compound	space group	system	functional	result	expt.
Mg3Sn3S4Se2	P3m1	-	DFT (PBEsol)	lowest optical phonon frequency at Γ (imaginary shown as negative) 43.72 1/cm	-
AgTaCl6	R-3	at 1 GPa	HISS	lowest optical phonon frequency at Γ (imaginary shown as negative) 44.34 1/cm	-
MgAuCuGa	F-43m	-	BLYP	lowest optical phonon frequency at Γ (imaginary shown as negative) 65.69 1/cm	-
trichromium silicide	Fm-3m	with the lattice vectors of Co3Si	DFT (PBEsol)	lowest optical phonon frequency at Γ (imaginary shown as negative) 231.2 1/cm	-
CaSn2S3	P-3m1	-	r2SCAN meta-GGA	lowest optical phonon frequency at Γ (imaginary shown as negative) 12.25 1/cm	-
LiMgInO3	Imm2	-	MACE-MPA-0+D3(BJ) (machine-learned potential)	lowest optical phonon frequency at Γ (imaginary shown as negative) 164.2 1/cm	-
KAuC2	P42/mmc	-	r2SCAN meta-GGA	lowest optical phonon frequency at Γ (imaginary shown as negative) 24.99 1/cm; average high-frequency dielectric constant 3.962; directionally averaged long-wavelength refractive index 1.990; n_e − n_o -0.367	-
LaAuMgSb2	P3m1	-	DFT (PBEsol)	lowest optical phonon frequency at Γ (imaginary shown as negative) 50.26 1/cm	-
Mg2ScPd3	P4/mmm	-	PET-OMAD-S (machine-learned potential)	lowest optical phonon frequency at Γ (imaginary shown as negative) 88.70 1/cm	-
HfPt	P4/nmm	-	r2SCAN meta-GGA	lowest optical phonon frequency at Γ (imaginary shown as negative) 63.83 1/cm	-
Cd2Mg2SSe3	P3m1	-	r2SCAN meta-GGA	lowest optical phonon frequency at Γ (imaginary shown as negative) 31.51 1/cm	-
8H-carborundum	P63mc	at 2 GPa	DFT (PBEsol)	lowest optical phonon frequency at Γ (imaginary shown as negative) 109.4 1/cm; average high-frequency dielectric constant 7.139; directionally averaged long-wavelength refractive index 2.672; n_e − n_o 0.039	SiC (8-layer polytype, P63mc): size of the birefringence = 0.0377 (doped, at 584 nm, interference fringes in a prism); SiC (phase not stated) at ambient pressure: electronic permittivity = 6.7 (table mostly at 300 K), refractive index = 2.6 (at 1550 nm, approximate)